Formula, Symmetry, System, Functional, Remark, Result, experiment
hexagonal Zr2RuN, P6_3/mmc, same cell size and shape as Zr2RuC, LDA, -, density of electronic states g(E) within roughly 0.2 eV on either side of the Fermi level 0.422 states/eV per atom, -
marcasite-type FeSe2, Pnnm, +2.4% biaxial strain in the (100) plane, PET-MAD-S 1.6 (machine-learned potential), -, ΔE vs. the undeformed cell 14.52 meV atom⁻¹; average in-plane stress (tensile positive) 5.595 GPa, -
AlBAs2, P-4m2, -, PBEsol, -, K0 96 GPa, -
trigonal Au2AgIn, P3m1, -, PET-OMAD-S (machine-learned potential), -, V/N 18.2 A^3/atom, -
trigonal NbMoCN, P3m1, -, PBE, -, V/N 10.7 A^3/atom, -
trigonal GaAl2N3, P-3m1, -, PBEsol, doubtful, "directionally averaged lattice thermal conductivity κL at 300 K 19.21 W/m·K; κL (⊥ c, 300 K) 20.48 W/m·K; phonon thermal conductivity along the c-axis at 300 K 16.69 W/m·K; direction-averaged lattice contribution to the thermal conductivity at 300 K with every element isotopically pure 19.32 W/m·K", -
tetragonal B2AsN, P-4m2, -, GFN1-xTB (tight binding), -, harmonic mean of the directional hole effective masses 0.344 mₑ; ΔE_mix vs. F-43m BN and F-43m BAs 631.8 meV atom⁻¹, -
hexagonal Ru3Cu, P-6m2, -, r2SCAN, -, "density of electronic states g(E) within roughly 0.2 eV on either side of the Fermi level 0.714 states/eV per atom; average Fermi velocity 5.223 10⁵ m/s; directionally averaged bare plasma frequency 6.731 eV; bare in-plane plasma frequency ωp,ab 7.343 eV; ωp ∥ c 5.300 eV; direction-averaged resistivity scaling figure of merit (ρ0λ) 6.402 10⁻¹⁶ Ω m²", -
AlB2-type ZrB2, -, -, PET-OMAD-S (machine-learned potential), -, Voigt–Reuss–Hill shear modulus 201.2 GPa; aggregate Young's modulus Y (VRH) 463.1 GPa; elastic stiffness coefficient c11 512.5 GPa; elastic stiffness coefficient c12 48.81 GPa; elastic stiffness coefficient c13 129.3 GPa; elastic stiffness coefficient c33 356.6 GPa, "shear modulus 220 GPa (ceramic, >95% dense), Young's modulus 489 GPa (ceramic, 298 K, 99.8% dense), C11 568 GPa (hexagonal), C12 56.9 GPa (single crystal, 300 K), C13 121 GPa (hexagonal), C33 436 GPa (single crystal, 300 K, rectangular parallelepiped resonance)"
RbK3F4, Pm-3m, -, PBEsol, -, ρ 2.967 g/cm³; average nearest-neighbor distance ⟨dNN⟩ 2.692 angstrom; unit-cell edge length a 5.383 angstrom; average distance from K to its 6 nearest neighbors 2.692 angstrom; average distance from Rb to its 6 nearest neighbors 2.692 angstrom, -
rock-salt CaSe, Fm-3m, +2% biaxial strain in the (001) plane, PET-OMat-S (machine-learned potential), -, "directionally averaged lattice thermal conductivity κL at 300 K 9.502 W/m·K; κL (⊥ c, 300 K) 8.532 W/m·K; phonon thermal conductivity along the c-axis at 300 K 11.44 W/m·K; direction-averaged lattice contribution to the thermal conductivity at 300 K with every element isotopically pure 10.16 W/m·K", -
α-quartz BeF2, P3121, -, LDA, -, electron effective mass 0.61 mₑ, -
Ga3Pt, Pm-3n, on the lattice of Ti3Pt, LDA, -, density of electronic states g(E) within roughly 0.2 eV on either side of the Fermi level 0.379 states/eV per atom, -
tetragonal Ru2Ge3, I4/mmm, -, PBEsol, -, "bulk resistivity × MFP, basal plane 10.32 10⁻¹⁶ Ω m²; c-axis resistivity–mean free path product 15.28 10⁻¹⁶ Ω m²", -
hexagonal HfBe7, P-6m2, -, PBEsol, -, formation energy per atom 0.28 eV/atom, -
B2 RuGa, Pm-3m, (110) plane strained biaxially by +2%, LDA, -, calculated band-gap energy 0.00 eV, -
cubic TaAu3, Fm-3m, -, EAM (force field), -, V/N 18.0 A^3/atom, -
beta-Sn, I41/amd, +2% biaxial strain in the (001) plane, PBEsol, -, "density of electronic states g(E) within roughly 0.2 eV on either side of the Fermi level 0.487 states/eV per atom; average Fermi velocity 12.62 10⁵ m/s; directionally averaged bare plasma frequency 9.147 eV; bare in-plane plasma frequency ωp,ab 9.457 eV; ωp ∥ c 8.492 eV; direction-averaged resistivity scaling figure of merit (ρ0λ) 8.203 10⁻¹⁶ Ω m²", -
trigonal Ga2AlN3, P3m1, -, GW (G0W0@PBE), -, calculated band-gap energy 3.61 eV, "Ga2AlN3 (alloy, P63mc): band gap 4.09 eV (film, photoluminescence peak)"
hexagonal NbCu, P6_3/mmc, -, r2SCAN, -, ρ 7.960 g/cm³; average nearest-neighbor distance ⟨dNN⟩ 2.469 angstrom; unit-cell edge length a 4.011 angstrom; cell length c 4.684 angstrom; average of the 6 shortest interatomic distances from the Nb site 2.595 angstrom, -
rhombohedral NaTiS2, R-3m, -, PBEsol, -, K0 67 GPa, -
TiAl3-type InPd3, I4/mmm, -, r2SCAN, -, calculated band-gap energy 0.00 eV, -
HgAl2Se4, I-4, on the lattice of HgAl2S4, PBEsol, -, K0 71 GPa, "unstrained HgAl2Se4 (defect chalcopyrite, I-4): bulk modulus 66 GPa"
cubic K2WCl6, Fm-3m, -, r2SCAN, -, density of electronic states g(E) within roughly 0.2 eV on either side of the Fermi level 1.184 states/eV per atom, -
cubic TiSiO4, F-43m, -, PBEsol, without LO-TO splitting, highest optical phonon frequency at Γ 1071 cm⁻¹, -
GaBAsSb, R3m, +2.4% biaxial strain in the (0001) plane, PBEsol, -, elastic stiffness coefficient c33 175.2 GPa; elastic stiffness coefficient c44 48.72 GPa; ΔE vs. the undeformed cell 12.84 meV atom⁻¹; average in-plane stress (tensile positive) 4.261 GPa; Poisson's ratio νH in the Hill approximation 0.187; polycrystalline longitudinal elastic wave velocity vl 5.110 km/s, -
hexagonal HgS, P6_3mc, -, PBEsol, -, V/N 25.5 A^3/atom, HgS (F-43m): volume 25.05 Å³/atom (diffraction)
tetragonal AgAl4, I4/m, -, EAM (force field), -, V/N 16.7 A^3/atom, -
CsCl-type PdCu, -, "(001) in-plane biaxial strain of +2.4%, no out-of-plane cell relaxation", SevenNet-0 (machine-learned potential), without LO-TO splitting, highest optical phonon frequency at Γ 172 cm⁻¹, -
wurtzite InN, P6_3mc, "ε_[11-20] = +1.2%, uniaxial", PBEsol, -, isotropic aggregate VS 2.801 km/s; Debye temperature ΘD from the average sound velocity 374.9 K, "unstrained InN (wurtzite, P63mc): Debye temperature 660 K (calorimetric, calorimetry)"
trigonal Cu2Al3, P-3m1, (0001) plane strained biaxially by -1%, r2SCAN, -, density of electronic states g(E) within roughly 0.2 eV on either side of the Fermi level 0.201 states/eV per atom; ΔE vs. the undeformed cell 2.721 meV atom⁻¹; average in-plane stress (tensile positive) -3.055 GPa, -
K2NiF4-type Ba2SnO4, -, "ε_[001] = +0.8%, uniaxial", PBEsol, doubtful, harmonic mean of the directional hole effective masses 1.723 mₑ, -